Calculated properties

| crystal | symmetry | case | functional | remark | result | expt. |
|---|---|---|---|---|---|---|
| B2 ErAu | - | - | B3LYP | - | length of lattice vector a 3.601 Å | a = 3.527 Å (diffraction) |
| V<sub>2</sub>AlC MAX phase | P6<sub>3</sub>/mmc | - | BEEF-vdW | the same as without the splitting, since it is a metal in BEEF-vdW | highest phonon frequency as q → 0 including the nonanalytic term 692 cm⁻¹ | - |
| orthorhombic perovskite NaOsO<sub>3</sub> | - | - | r²SCAN | - | E<sub>f</sub> -1.4 eV atom⁻¹ | - |
| Cs<sub>2</sub>HgSe<sub>2</sub> | Pbam | - | LAK | - | length of lattice vector a 8.373 Å; unit-cell parameter b 10.507 Å; lattice constant c 4.822 Å | a = 8.185, b = 10.33, c = 4.711 Å (single crystal, 100 K, single-crystal X-ray diffraction, on the paper's own axes) |
| BaZnF<sub>4</sub> | Cmc2<sub>1</sub> | - | GGA-PBE | - | E<sub>f</sub> -3.1 eV atom⁻¹ | - |
| cubic CoO | Fm-3m | - | rVV10 | the same as without the splitting, since it is a metal in rVV10 | highest phonon frequency as q → 0 including the nonanalytic term 363 cm⁻¹ | zone-centre LO phonon = 546 cm⁻¹ |
| Sn4As3 | R-3m | - | B3LYP | - | mean atomic volume 28 Å3/atom | volume = 24.76 Å³/atom (diffraction) |
| Cs<sub>2</sub>CO<sub>3</sub> | P2<sub>1</sub>/c | - | revPBE | - | E<sub>f</sub> -1.6 eV atom⁻¹ | formation enthalpy = -1119 kJ/mol (298 K) |
| Mn<sub>3</sub>Sn | P6<sub>3</sub>/mmc | - | SCAN | - | G (polycrystalline average) 48.2 GPa; tensile modulus (isotropic) 107 GPa; isotropic Poisson's ratio 0.107 | - |
| Pb<sub>2</sub>NbO<sub>2</sub>(SeO<sub>3</sub>)<sub>2</sub>Cl | P2<sub>1</sub> | - | r2SCAN+D3 | - | length of lattice vector a 8.505 Å; unit-cell parameter b 5.408 Å; lattice constant c 10.730 Å; β 111.78 ° | - |
| TmAu2 | I4/mmm | - | r²SCAN | - | mean atomic volume 20 Å3/atom | volume = 19.69 Å³/atom (diffraction) |
| Fe<sub>4</sub>O<sub>5</sub> | Cmcm | - | PBE+U | - | E<sub>f</sub> -1.5 eV atom⁻¹ | - |
| Ag<sub>8</sub>SnSe<sub>6</sub> | Pmn2<sub>1</sub> | geometry: r2SCAN | r2SCAN0 | it relaxed far from the starting structure | calculated E<sub>g</sub> (direct) 1.71 eV | band gap = 0.83 eV (optical absorption edge) |
| tetragonal BiOI | P4/nmm | - | vdW-DF2 | - | length of lattice vector a 4.137 Å; lattice constant c 9.755 Å | a = 3.99, c = 9.21 Å (powder, 295 K, X-ray diffraction) |
| fluorite ThO<sub>2</sub> | - | - | r2SCAN0 | - | C33 394 GPa; C44 82.2 GPa; C66 82.2 GPa | C44 = 79.7 GPa (fluorite, single crystal, 300 K, ultrasonic pulse-echo) |
| galena (PbS) | Fm-3m | - | r2SCAN0 | - | E<sub>f</sub> -0.7 eV atom⁻¹ | formation enthalpy = -100.4 kJ/mol, or -0.5203 eV/atom (298 K) |
| inverse spinel CuFe<sub>2</sub>O<sub>4</sub> | Imma | - | r2SCAN+rVV10 | - | net magnetization 0.1 μB/atom | CuFe2O4 (inverse spinel, Fd-3m): saturation moment per atom = 0.186 μB |
| fluorite-type YH<sub>2</sub> | - | - | r²SCAN | - | cohesive energy 3.73 eV atom⁻¹ | - |
| Ni<sub>2</sub>HfGa | Fm-3m | - | r²SCAN | - | length of lattice vector a 6.024 Å | a = 6.045 Å (diffraction) |
| chalcopyrite CuAlSe<sub>2</sub> | I-42d | - | r²SCAN | - | calculated E<sub>g</sub> (direct) 1.50 eV | band gap = 2.6 eV |
| marcasite FeTe<sub>2</sub> | - | - | HSE06+D3 | - | E<sub>f</sub> -0.1 eV atom⁻¹ | formation enthalpy = -17.2 kcal/mol (298 K) |
| zircon-type ScPO4 | I41/amd | - | GGA-PBE | - | mean atomic volume 11 Å3/atom | volume = 10.50 Å³/atom (diffraction) |
| Li<sub>2</sub>SO<sub>4</sub>·H<sub>2</sub>O | P2<sub>1</sub> | - | optB86b-vdW | - | E<sub>f</sub> -1.7 eV atom⁻¹ | formation enthalpy = -1730 kJ/mol for Li2SO4(H2O) (monoclinic, 298 K) |
| CeNi<sub>2</sub>Al<sub>3</sub> | P6/mmm | - | revPBE | - | E<sub>f</sub> -0.6 eV atom⁻¹ | - |
| Tl<sub>2</sub>Hg<sub>3</sub>Te<sub>4</sub> | C2/c | - | r²SCAN | - | cohesive energy 1.88 eV atom⁻¹ | - |
| beta-Na<sub>2</sub>S<sub>2</sub> | P6<sub>3</sub>/mmc | - | PBE+D3 | - | length of lattice vector a 4.421 Å; lattice constant c 9.973 Å | a = 4.494, c = 10.228 Å (X-ray rotation and powder photographs) |
| VCl<sub>3</sub> | R-3 | - | GGA-PBE | - | mean atomic volume 28 Å3/atom | volume = 22.62 Å³/atom (diffraction) |
| Ca2Fe2O5 | Pnma | - | vdW-DF-cx | - | Fe spin magnetic moment m<sub>s</sub> 3.43 μ_B | ordered moment = 4.5 μB (for Fe, 4.2 K) |
| Cu2O(SO4) | C2/m | - | r2SCAN+rVV10 | - | mean atomic volume 12 Å3/atom | volume = 11.94 Å³/atom (diffraction) |
| PrLuSe<sub>3</sub> | Cmcm | - | B3LYP | 4f levels left out | calculated bandgap energy 1.7 eV | band gap = 1.56 eV (powder, diffuse reflectance) |
| Si2ON2 | Cmc21 | - | r²SCAN | - | cohesive energy 6.18 eV atom⁻¹ | - |
| YCl<sub>3</sub> | C2/m | - | rev-vdW-DF2 | - | mean atomic volume 30 Å3/atom | volume = 31.05 Å³/atom (diffraction) |